DFT results

- Cu2Sb in Fm-3m: BEEF-vdW volume per atom 19 A^3/atom; vs lab value: Cu2Sb (P4/nmm): volume = 16.28 Å³/atom (diffraction)
- monoclinic InGaSTe in No. 6, biaxially strained by -2% in the (001) plane: GGA-PBEsol theoretical bandgap energy 0.5 eV
- cubic MgZrAuAg in No. 216: HISS+SOC N(E) within ~0.2 eV of EF 0.380 states/eV per atom, average band velocity magnitude at EF 5.484 10⁵ m/s
- orthorhombic Na2GaI3 in No. 71: r²SCAN heat of formation -1.2 eV atom⁻¹